| compound | space group | case | functional | remark | result | observed |
|---|---|---|---|---|---|---|
| BiAlTeO₆ | P312, no. 149 | - | r2SCAN | - | compression modulus 156 GPa | - |
| Al₁₇O₂₁N₃ | P1, no. 1 | - | r2SCAN | - | calculated electronic band gap 4.98 eV | - |
| β-cadmium diphosphide | P4₃2₁2, no. 96 | P-site Mn | the study of a defect (r²SCAN, against HSE06's band edges) | - | defect formation energy at mid-gap under the most favorable growth conditions 2.28 eV; defect formation energy at mid-gap on the lowest-energy site under the most favorable growth conditions 2.28 eV | - |
| Cd₂₄Zn₇VO₃₂ (cadmium zinc vanadium oxide) | Cm, no. 8 | - | r2SCAN | - | rigidity modulus 20 GPa; E 57 GPa | - |
| indium monotelluride | I4/mcm, no. 140 | - | HSEsol | - | volume 31.2 Å³/atom | InTe (Fm-3m): volume = 29.22 Å³/atom (diffraction) |
| LaAsO₃ | P2₁/m, no. 11 | - | r²SCAN+rVV10 | - | elongation of the Wulff shape 1.13; equilibrium morphology flatness 1.22; largest {hkl} Wulff area fraction 41 %; mean surface energy of the equilibrium morphology 0.736 J/m2; energy of formation of a 5 nm nanocrystal -2.637 eV per atom; sphericity of the Wulff shape 0.88 | - |
| RuW₇Si₁₆O₄₈ | C2, no. 5 | - | r²SCAN+U | - | enthalpy of formation -2.62 eV per atom | - |
| wurtsalt ZnZrN₂ | P3m1, no. 156 | (10-13) surface | r2SCAN | may be polar | specific surface energy 1.64 J/m2 | - |
| L10 MnPd | P4/mmm | - | r2SCAN | - | compression modulus 143 GPa | - |
| colquiriite lithium calcium aluminum fluoride | - | - | a hybrid's calculation of manganese's light (HSE06 ΔSCF on r²SCAN+U's structure, scaled to measurement) | - | E_em(Mn²⁺) 2.455 eV | - |
| Zr₆ON | R32, no. 155 | Zn interstitial | r2SCAN | - | binding energy of a single interstitial Zn atom -1.69 eV; voltage for inserting one zinc atom -0.85 V; lattice volume expansion due to a single zinc interstitial 17.4 Å³; change in total magnetic moment of the cell on adding one Zn atom 0.00 Bohr magnetons | - |
| Ca₅Rh₁₄B₁₀ (calcium rhodium boride) | Fmmm, no. 69 | (013) surface | r2SCAN | - | specific surface energy 1.93 J/m2 | - |
| Sr₅Ta₄O₁₅ (strontium tantalum oxide) | P-3m1, no. 164 | - | r2SCAN | - | rigidity modulus 63 GPa; E 164 GPa | - |
| TiTa₂C (titanium tantalum carbide) | Cmmm, no. 65 | - | r²SCAN+rVV10 | - | volume 15.0 Å³/atom | - |
| alpha-lead(II) oxide | P4/nmm, no. 129 | - | optB86b-vdW | - | density 9.11 g/cc; decomposition energy ΔE_d (compound minus competing phases) -191 meV atom⁻¹ | density = 9.334 g/cm³ (litharge, 300 K, X-ray cell volume) |
| Bi3Te2S | P-3m1 | interstitial Zn | a hydrogen-like model (on r²SCAN+rVV10's band mass) | a hydrogen-like estimate | E_C − E_D (HSE06) 0.00 eV; distance of the deepest charge transition level from the closer band edge, calculated with HSE06 0.00 eV | - |
| V₃Sb₄ (vanadium antimonide) | C2/m, no. 12 | - | r2SCAN | with most of the surface rearranged | mean surface energy of the equilibrium morphology 0.83 J/m2; largest {hkl} Wulff area fraction 21 %; equilibrium morphology flatness 1.15; elongation of the Wulff shape 1.02; sphericity of the Wulff shape 0.94; energy of formation of a 5 nm nanocrystal 0.007 eV per atom | - |
| K₂Cd₃SiP₄ | P-3m1, no. 164 | (0001) surface | r2SCAN | - | specific surface energy 0.46 J/m2 | - |
| MgIn₂GeN₄ | I-42m, no. 121 | He interstitial | r2SCAN | in a cell of 16 atoms | binding energy of a single interstitial He atom -1.63 eV; lattice volume expansion due to a single helium interstitial 4.1 Å³ | - |
| CaCu₅In intermetallic | Pnma, no. 62 | - | r2SCAN | - | volume 15.4 Å³/atom | - |
| CaAs₂O₆ | P-31m, no. 162 | - | r²SCAN (on a learned potential's structures, which DFT didn't relax again where its forces were small, with any size correction from that potential's own relaxations) | - | oxygen vacancy migration energy for three-dimensional diffusion 3.47 eV | - |
| Nb3SeS3 | P63/m | - | r²SCAN+D4 | - | density 5.29 g/cc; decomposition energy ΔE_d (compound minus competing phases) 42 meV atom⁻¹; density of states at the Fermi energy 0.43 per eV per atom | - |
| Ag₂₆CuF₂₇ (silver copper fluoride) | Fm-3m, no. 225 | - | r2SCAN | - | density 7.06 g/cc; decomposition energy ΔE_d (compound minus competing phases) 35 meV atom⁻¹; cohesive energy (E_coh) 3.03 eV per atom; density of states at the Fermi energy 0.21 per eV per atom | - |
| CuGePS | R3m, no. 160 | - | the study of doping limits (r²SCAN, against HSE06's band edges) | - | E_C − E_F at the n-type doping limit -0.28 eV; E_F − E_V at the p-type doping limit -0.67 eV; minimum of the electron and hole doping limits -0.67 eV | - |
| Au₂Ga intermetallic | Cmc2₁, no. 36 | - | PBEsol | - | mean surface energy of the equilibrium morphology 0.87 J/m2; largest {hkl} Wulff area fraction 36 %; equilibrium morphology flatness 1.325; elongation of the Wulff shape 1.05; sphericity of the Wulff shape 0.94; energy of formation of a 5 nm nanocrystal -0.059 eV per atom | - |
| Sc₂Rh₅Si (scandium rhodium silicide) | Pbam, no. 55 | H interstitial | r2SCAN | - | binding energy of a single interstitial H atom 0.16 eV; lattice volume expansion due to a single hydrogen interstitial 3.6 Å³; change in total magnetic moment of the cell on adding one H atom 0.00 Bohr magnetons | - |
| ordered Mg₀.₂₅Cd₀.₇₅Te | P-43m, no. 215 | (331) surface | r2SCAN | - | specific surface energy 0.38 J/m2 | - |
| Mg₂VO₃ (magnesium vanadium oxide) | P-3m1, no. 164 | (10-12) surface | r2SCAN | on (10−12), next to V | r2SCAN E_act for surface dissociation of H₂O (gas-phase initial state) 0.09 eV; DFT-r2SCAN reaction barrier for H₂O dissociation from the adsorbed molecular precursor 0.81 eV; transition-state energy E_TS for dissociative adsorption of H₂O (r²SCAN) 0.09 eV; adsorption energy ΔE_ads of H₂O dissociated into neighboring fragments, calculated with r2SCAN -1.40 eV | - |
| lead orthogermanate | P4₂/mbc, no. 135 | (111) surface | r²SCAN+rVV10 | - | specific surface energy 0.55 J/m2 | - |
| Ag₃InBi₂ intermetallic | Cmcm, no. 63 | - | r²SCAN+rVV10 | - | volume 24.3 Å³/atom | - |
| magnesium tetraphosphide | P2₁/c, no. 14 | - | r2SCAN | - | rigidity modulus 42 GPa; E 103 GPa | - |
| thallium zinc phosphate | P2₁, no. 4 | (001) surface | r2SCAN | - | specific surface energy 0.52 J/m2 | - |